Simulation summary

We ran r2SCAN+D4 on CdZn3O4 in R-3m and found that its calculated band gap is 0.87 eV. In experiments on CdZn3O4 (alloy, P63mc), the band gap is 2.46 eV (film, near-band-edge luminescence).
We ran HSE06@PBE on Mg4S2SeTe in P3m1 (+2% biaxial strain in (0001), no Poisson relaxation) and found that its calculated band gap is 2.25 eV.
We ran PBEsol on Rb2KCu3As2 in R-3m and found that its calculated band gap is 1.34 eV.
We ran HSE06 on Co2O3 in Ia-3 and found that its calculated band gap is 2.82 eV. As measured, Co2O3 (phase not stated) has a band gap of 1.8 eV (approximate value).
We ran TM on WP2 in C2/m (+3.38% [010]/[100] shear strain) and found that its calculated band gap is 0.00 eV. Experiment gives unstrained WP2 (Cmc21) a band gap of 0 eV (a metal, no gap).
When BaPd2Sb2 in I4/mmm (uniaxially strained by +3.6% along [100], zero transverse strain) is calculated with MS-B86bl, the calculated band gap is 0.00 eV.
When Ge4SeTe3 in Pm (uniaxially strained by +1.6% along [100], zero transverse strain) is calculated with LDA, the calculated band gap is 0.16 eV.
We ran GLLB-SC on Se2S in C2 and found that its calculated band gap is 2.13 eV.
We ran HSE06 on CdLa2MnO6 in R-3 (with the lattice vectors of MgLa2MnO6) and found that its calculated band gap is 3.88 eV.
When Cd2ZnS2Te in P3m1 (+0.75% [1-100] uniaxial strain) is calculated with PBEsol, the calculated band gap is 0.00 eV.
We ran DD-PBE0 on C2H5N3S3 in Cc and found that its calculated band gap is 3.33 eV.
When Mg5AgIn in P4/mmm is calculated with HSE06, the calculated band gap is 0.00 eV.
We ran HSE06 on K2NiF4-type Ca2SiO4 in I4/mmm (under 8 GPa pressure) and found that its calculated band gap is 6.12 eV.
We ran HSE06 on URuB4 in Cmmm and found that its calculated band gap is 0.00 eV.
We ran HSE06 on FeB in P-6m2 (-0.75% [1-100] uniaxial strain) and found that its calculated band gap is 0.00 eV. Measurements on unstrained FeB (Pnma) find a band gap of 0 eV (a metal, no gap).
We ran HSE06 on Nb5Si3 in I4/mcm (+1.5% uniaxial strain along [100]) and found that its calculated band gap is 0.00 eV. Experimentally, unstrained Nb5Si3 (I4/mcm) has a band gap of 0 eV (metallic, no gap).